DFT results

crystal; space group; case; method; remark; result; experiment
alpha-magnesium antimonide; -; -; AM05; -; volume 25.8 Å³/atom; volume = 26.18 Å³/atom (diffraction)
KTP-type rubidium titanyl phosphate; -; -; RPBE; -; volume 15.0 Å³/atom; volume = 13.91 Å³/atom (293 K, diffraction)
monoclinic In4P6S18; P2_1/c; -; B3LYP; it relaxed far from the starting structure; volume 41.6 Å³/atom; volume = 22.39 Å³/atom (diffraction)
filled skutterudite Os4CeP12; -; -; revPBE+D3; -; spin magnetic moment μ_S on the cerium atom 0.00 Bohr magnetons; -
NaCl-type sodium iodide; -; -; PBE0; -; theoretical minimum direct band gap 5.33 eV; band gap = 5.9 eV (rock salt, mostly low-temperature values)
fcc calcium; -; -; r2SCAN0; -; "elastic stiffness coefficient c33 24.2 GPa; elastic stiffness coefficient c44 20.0 GPa; elastic stiffness coefficient c66 20.0 GPa"; C44 = 14 GPa (single crystal)
zinc blende beryllium telluride; -; -; HSE06; -; high-frequency relative permittivity 6.81; electronic permittivity = 7 (zinc blende, 298 K, infrared reflection)
AlVTe2O8; P21/c; on the r2SCAN+rVV10 structure; r2SCAN+DMFT at 600 K, paramagnetic; -; theoretical band gap 3.10 eV; band gap = 2.9 eV (UV-vis diffuse reflectance)